Computed values

crystal, symmetry, case, method, computed band gap [eV], experiment
ScIn2GaO6, R3, ε_biax = -1% in the (0001) plane, PBE, 2.26, -
Ta2NbC3, P-6m2, -1% uniaxial strain along [0001], optB88-vdW, 0.00, -
B-Nb2O5, -, -, HSE06, 3.97, Nb2O5 (amorphous): band gap 3.4 eV
K2Ag2SiGeO6, C2, -, r2SCAN, 1.73, -
L10 NiPt, P4/mmm, -, PBE, 0.00, "Pt0.5Ni0.5 (alloy, disordered fcc, Fm-3m): band gap 0 eV (a metal, no gap)"
VGe2As, R3m, -, PBEsol, 0.00, -
Li2TaNbO6, C2, -, LDA, 3.64, -
ordered PbSe0.5Te0.5, P3m1, -, RPBE, 1.35, "PbSe0.5Te0.5 (alloy, Fm-3m): band gap 0.3 eV (300 K, optical gap)"
Ni2Ge, P6_3/mmc, external pressure of 4.5 GPa, r2SCAN+rVV10, 0.00, -
SnSb2Te4, -, "sheet, ε_biax = -0.8% in plane", r2SCAN, 0.81, -
MnZnS2, Cm, -, HSE06, 3.21, -
B2 CdAg, -, -, PBEsol+U, 0.00, "band gap 0 eV (metallic, no gap)"